Calculated properties

Q: What does LDA give for BaMgS2O8 [P-3m1]?
A: The cell volume per atom is 13 Å3/atom.

Task: estimate the r²SCAN+SOC result for Ta2TiW5 [Pmm2, no. 25].
Answer: cell volume per atom 17 Å3/atom

Q: What does r2SCAN give for MgSiV [P4/nmm, no. 129] (4 GPa)?
A: The cell volume per atom is 16 Å3/atom.

Task: estimate the BEEF-vdW result for inverse Heusler CoFe2Ga.
Answer: cell volume per atom 12 Å3/atom
As measured, CoFe2Ga (Fm-3m) has a volume of 11.99 Å³/atom (diffraction).

Task: estimate the HISS result for Ni3V [Fmmm, no. 69].
Answer: cell volume per atom 11 Å3/atom
Measurements on Ni3V (I4/mmm) find a volume of 11.31 Å³/atom (diffraction).

Q: What does PBEsol give for CuInTe2 [R3m, no. 160]?
A: The cell volume per atom is 29 Å3/atom.
In the lab, CuInTe2 (I-42d) shows a volume of 29.33 Å³/atom (diffraction).

Task: estimate the OFR2 result for Au9LiPd2 [P-3m1, no. 164].
Answer: cell volume per atom 16 Å3/atom

Q: What does SevenNet-0 (machine-learned potential) give for WZnAl2 [I-4m2]?
A: The cell volume per atom is 15 Å3/atom.

Q: What does revPBE0 give for As7BGa6 [R3m, no. 160]?
A: The cell volume per atom is 22 Å3/atom.

Q: What does PET-OMat-S (machine-learned potential) give for CdSn3Te4 [P4/mmm]?
A: The cell volume per atom is 32 Å3/atom.

Task: estimate the PBEsol result for Mg4PbSeTe4 [I4/mmm, no. 139] (6 GPa).
Answer: cell volume per atom 24 Å3/atom

Q: What does r²SCAN+rVV10 give for Hg4CdSe4Te [Imm2]?
A: The cell volume per atom is 30 Å3/atom.

Q: What does r2SCAN give for Se3SiTl2 [P-1, no. 2]?
A: The cell volume per atom is 30 Å3/atom.

Q: What does PBEsol+D4 give for MgSe [P42/mnm, no. 136] (-0.8% (100) biaxial strain)?
A: The cell volume per atom is 27 Å3/atom.

Task: estimate the PET-OMAD-S (machine-learned potential) result for ordered Ta0.5Nb0.5N [Pmc21, no. 26].
Answer: cell volume per atom 13 Å3/atom

Task: estimate the PBEsol result for Cl3Mg3P [Pm, no. 6].
Answer: cell volume per atom 27 Å3/atom